Simulation summary

Q: What does MN12-SX give for Cs2PtF4Cl2 (space group I4/mmm) (+2% uniaxial strain along [001])?
A: The calculated bandgap energy is 3.9 eV.

Q: What does HSE06 hybrid DFT give for Ba₄Zn₂As₃P (space group Cm)?
A: The calculated bandgap energy is 1.2 eV.

Task: estimate the HSE06 hybrid DFT result for magnesium cyanamide (space group P6₃/mmc).
Answer: calculated bandgap energy 5.0 eV

Experimentally, SrTiN2 (P4/nmm) has a band gap of 1.63 eV (polycrystal, optical absorption edge).
Q: What does PBEsol+SOC give for SrTiN₂ (space group P4/nmm)?
A: The calculated bandgap energy is 0.7 eV.

Task: estimate the HSE06 hybrid DFT result for LaAg₂GeSi (space group I4mm) (+2.4% biaxial strain in the (001) plane, other dimensions held).
Answer: calculated bandgap energy 0.0 eV

Task: estimate the HSE06 hybrid DFT result for MgCdHgS₃ (space group Imm2).
Answer: calculated bandgap energy 2.0 eV

Q: What does rVV10 give for Mo₂SSe₂Te (space group Pm) (+1% biaxial strain in the (001) plane)?
A: The calculated bandgap energy is 0.7 eV.

Task: estimate the DFT-LDA result for BaCa₃S₄ (space group Cmmm) (+3% shear strain between [001] and [100]).
Answer: calculated bandgap energy 2.0 eV

Task: estimate the HSE06 hybrid DFT result for AgHg₂BSe₂S₂ (space group Pmn2₁).
Answer: calculated bandgap energy 1.2 eV

Task: estimate the r2SCANh result for BaSrWMoO₈ (space group I4̄).
Answer: calculated bandgap energy 5.4 eV

Task: estimate the mBJ result for double perovskite strontium aluminum niobate.
Answer: calculated bandgap energy 3.9 eV

Q: What does HSE06 hybrid DFT give for AlSiSe (space group R3̄m) (on the lattice of AlSiS)?
A: The calculated bandgap energy is 1.5 eV.

Q: What does evGW@r2SCAN give for Al₅P₃As₂ (space group R3m)?
A: The calculated bandgap energy is 2.1 eV.

Task: estimate the PBE0 result for Lu₂Al₂GaN₅ (space group R3̄m) (-3.6% uniaxial strain along [1-100], other dimensions held).
Answer: calculated bandgap energy 2.6 eV

Task: estimate the GGA-PBEsol result for KSrRhH₆ (space group F4̄3m).
Answer: calculated bandgap energy 2.9 eV

Task: estimate the r2SCAN+rVV10 result for Ba₂LaRuO₆ (space group P1̄) (+1% biaxial strain in the (100) plane) (remark: not the ground state).
Answer: calculated bandgap energy 1.0 eV

Task: estimate the GGA-PBEsol result for Pt₃In₄ (space group R3̄m).
Answer: calculated bandgap energy 0.0 eV

When unstrained RuAl (Pm-3m) is measured, the band gap is 0 eV (metallic, no gap).
Task: estimate the HSE06 hybrid DFT result for B2 ruthenium aluminide (+3% shear strain between [001] and [110]).
Answer: calculated bandgap energy 0.0 eV

Q: What does PBEsol+DMFT give for RhNi₃ (space group I4/mmm) (on the lattice of CoNi3)?
A: The calculated bandgap energy is 0.0 eV.

Task: estimate the HSE03 result for ZrPtSi (space group Pnma).
Answer: calculated bandgap energy 0.0 eV

Q: What does MGGAC give for cubic perovskite strontium metasilicate (-0.8% uniaxial strain along [110])?
A: The calculated bandgap energy is 4.3 eV.

Task: estimate the HSE06 hybrid DFT result for MgAl2GeN4 (space group Pm).
Answer: calculated bandgap energy 3.7 eV

Q: What does PBEsol+SOC give for Nb₂MoCo (space group P4/mmm) (+3.6% uniaxial strain along [001])?
A: The calculated bandgap energy is 0.0 eV.

Q: What does OFR2 give for Zn6S2Te3Se (space group P1)?
A: The calculated bandgap energy is 1.4 eV.

Q: What does HSE06 hybrid DFT give for Cs₂FeCdC₆N₆ (space group Fm3̄m) (at 8 GPa)?
A: The calculated bandgap energy is 6.1 eV.

Q: What does HSE06 hybrid DFT give for Ba₄PI₅ (space group C2/m)?
A: The calculated bandgap energy is 2.5 eV.

In experiments on Zr2Al (phase not stated), the band gap is 0 eV (metallic, no gap).
Task: estimate the HISS+SOC result for Zr₂Al (space group I4/mcm).
Answer: calculated bandgap energy 0.0 eV

Task: estimate the r2SCAN meta-GGA result for SrCuN (space group P42/mmc).
Answer: calculated bandgap energy 0.0 eV

Q: What does DFT-LDA give for CaInSiH (space group P3m1) (on the lattice of CaInGeH)?
A: The calculated bandgap energy is 0.2 eV.

Q: What does HSE06 hybrid DFT give for SrLaAl₂Si₂ (space group P3̄m1)?
A: The calculated bandgap energy is 0.0 eV.

Q: What does HSE06 hybrid DFT give for KBaSb (space group P63/mmc)?
A: The calculated bandgap energy is 0.8 eV.

Q: What does MS1 give for calcite LuBO3 (space group R-3c)?
A: The calculated bandgap energy is 5.6 eV.